First-principles data

- Al₅P₂AsSb₂ [No. 160]: PBEsol isotropic shear modulus μ (Hill approximation) 35.64 GPa, Young's modulus (Voigt–Reuss–Hill average) 90.81 GPa, elastic stiffness constant C11 120.2 GPa, elastic stiffness constant C12 41.77 GPa, elastic stiffness constant C13 36.38 GPa
- CaZrN₂ [No. 166]: r2SCAN+D3(BJ)-ATM theoretical largest energy gap near the Fermi level 0.818 eV, theoretical occupied-unoccupied gap 0.818 eV
- CuMoO₄-III, point defect Sb_{Cu}, 1 of 4 replaced: HSE06 (remark: not the ground state) theoretical largest energy gap near the Fermi level 0.924 eV, theoretical occupied-unoccupied gap 0.924 eV, total magnetization of the cell 0.000 μ_B, max. atomic spin moment ms 0.000 μ_B
- monoclinic Cu₂SiS₃: HSE06 theoretical largest energy gap near the Fermi level 2.518 eV, theoretical occupied-unoccupied gap 2.518 eV [observed: band gap 2.56 eV (powder)]
- Ca₃Ag₂Zn [No. 65], neutral point defect Hᵢ, pure-element reservoirs, 24-atom supercell: r2SCAN+D4 E_f -0.46 eV
- Sr₂Pd [No. 140]: r2SCAN theoretical VBM–CBM gap 0.00 eV
- HfSi₂, thin film exposing the (0001) face, thickness ~11 Å, V replacing the outermost Hf atoms: HSEsol net magnetic moment μ 0.25 μB per atom
- Pt7Ni4 [P-1], (100) surface, 13.6 Å film: BEEF-vdW (remark: doubtful: it includes the strain energy of another functional's geometry) specific surface energy 1.80 J/m²
- HfTiCu [No. 107], (110) surface plane, 10.7 Å slab: r2SCAN average nearest-neighbor distance ⟨dNN⟩ 2.621 Å, film thickness t from the outermost nuclear positions 8.592 Å, shortest interatomic distance 2.521 Å
- MnPt₅P [No. 123], neutral point defect v_{Mn}, pure-element reservoirs, 28-atom supercell: PBEsol E_f 2.25 eV
- Sn2SiTe3S [Cm]: PET-OMat-S (machine-learned potential) maximum zone-centre vibrational frequency of the computational cell 435.7 1/cm
- Mg₂Cd₂HgTe₅ [No. 5], neutral point defect v_{Te} (next to 1 Cd, 1 Hg and 2 Mg), 30 atoms per supercell: HSE06 average outward displacement of the defect's nearest neighbors -0.176 Å, largest displacement magnitude among host-lattice atoms 1.854 Å